orthorhombic KNbO3, started as Amm2 / RPBE / E_form -2.39 eV per atom [measured: formation enthalpy -1336 kJ/mol (orthorhombic perovskite, powder, 298 K, oxide melt solution calorimetry with thermochemical cycle)]
GaB3N2P2 (Pmm2), at 4 GPa / rVV10 / electron band mass 0.46 m₀
GeO2 (P6422), on the lattice of TiO2 / PBEsol (remark: without LO-TO splitting) / highest Γ-point phonon frequency 822 cm^-1 [measured: unstrained GeO2 (rutile, P42/mnm): highest zone-centre phonon 870 cm⁻¹ (single crystal, B2g, Raman)]
W4SSe7 (Pm), +1% biaxial strain in the (001) plane / GFN1-xTB (tight binding) / harmonic mean of the directional hole effective masses 0.724 m₀ / strain energy Es 2.352 meV atom⁻¹ / average in-plane stress (σxx + σyy)/2 (tensile > 0) 1.991 GPa
Sn2S3Se (P3m1) / PBE+D3(BJ) / cell parameter a 3.709 Å / lattice constant c 11.73 Å / mass per unit volume 4.903 g/cm³ / average nearest-neighbor distance 2.612 Å / shortest Se nearest-neighbour distance 2.691 Å / longest center-to-vertex distance in the Se coordination polyhedron 2.691 Å
Hf2VNbN4 (P-6m2) / PET-MAD-S 1.6 (machine-learned potential) / polycrystalline shear modulus in the Voigt-Reuss-Hill approximation 183.1 GPa / isotropic Young's modulus in the Voigt–Reuss–Hill (VRH) scheme 446.6 GPa / C11 519.8 GPa / C12 164.3 GPa / C13 102.5 GPa / C33 610.9 GPa
Sb2Te3, sheet / PBE+D4 / E_form -0.03 eV per atom
α-Ta, +2.4% uniaxial strain along [110] / PBE / density of electronic states g(E) within roughly 0.2 eV on either side of the Fermi level 1.378 states/eV per atom / ⟨vF⟩ 5.729 10⁵ m/s / strain energy Es 6.062 meV atom⁻¹ / σ (uniaxial, tension positive) 4.509 GPa
In3AlO6 (R3), -0.8% uniaxial strain along [0001] / SevenNet-l3i5 (machine-learned potential) / average volume per atom 11.9 Å3/atom
YInN2 (P4/nmm) / PBE (remark: without LO-TO splitting) / highest Γ-point phonon frequency 579 cm^-1
Co5Pd (R32), -3% uniaxial strain along [1-100] / PBEsol / density of electronic states g(E) within roughly 0.2 eV on either side of the Fermi level 0.886 states/eV per atom / spin polarization ratio near the Fermi energy -67.51 % / maximum spin magnetic moment on a single atom 1.697 μ_B / σ (uniaxial, tension positive) -9.553 GPa
B4N3P (P-6m2) / rev-vdW-DF2 / polycrystalline shear modulus in the Voigt-Reuss-Hill approximation 60.63 GPa / isotropic Young's modulus in the Voigt–Reuss–Hill (VRH) scheme 153.2 GPa / C11 610.8 GPa / C12 207.1 GPa / C13 -0.91 GPa
CdZnTe2 (P63mc) / PBEsol (remark: doubtful: it includes the strain energy of another functional's geometry) / E_form -0.35 eV per atom
Li2MnAlF7 (Imma) / PBE+U / E_form -3.31 eV per atom
CaCuO2 (P4/mmm) / SevenNet-0 (machine-learned potential) / average volume per atom 12.0 Å3/atom
TiSnS4, sheet / PBE / average nearest-neighbor distance 2.485 Å / thickness t measured between outermost atomic centres 2.901 Å / cell parameter a 3.557 Å / lattice parameter b 6.295 Å / mean distance d_avg of the 6 nearest atoms from the Ti site 2.469 Å
TaSiCSn (Pmm2), -1.5% uniaxial strain along [001] / PBE (remark: doubtful) / ⟨vF⟩ 2.934 10⁵ m/s
Mn3Ni3Sn2 (Amm2) / SevenNet-l3i5 (machine-learned potential) / frequency of the lowest Γ-point optical mode (negative values denote imaginary frequencies) 84.93 cm^-1
BaCaTi2O6 (Fm-3m) / PBEsol (remark: doubtful) / harmonic mean of the directional hole effective masses 1.124 m₀
θ-TaN (P-6m2) / AM05 / frequency of the lowest Γ-point optical mode (negative values denote imaginary frequencies) 535.4 cm^-1
Cu3PS2Se2 (C2), +2.25% shear strain between [100] and [010] / HSE06+D4 / calculated direct band gap 1.503 eV
Al4InN5 (R-3m) / PBEsol / electron band mass 0.48 m₀
Si7C3 (R3m) / GFN1-xTB (tight binding) (remark: doubtful: it relaxed to a cell whose proportions differ from the given one's by over 8%) / frequency of the lowest Γ-point optical mode (negative values denote imaginary frequencies) 76.76 cm^-1
Cr6RuIrN2 (P4/mmm), +3% biaxial strain in the (001) plane / PBE / density of electronic states g(E) within roughly 0.2 eV on either side of the Fermi level 1.356 states/eV per atom / strain energy Es 34.04 meV atom⁻¹ / average in-plane stress (σxx + σyy)/2 (tensile > 0) 15.78 GPa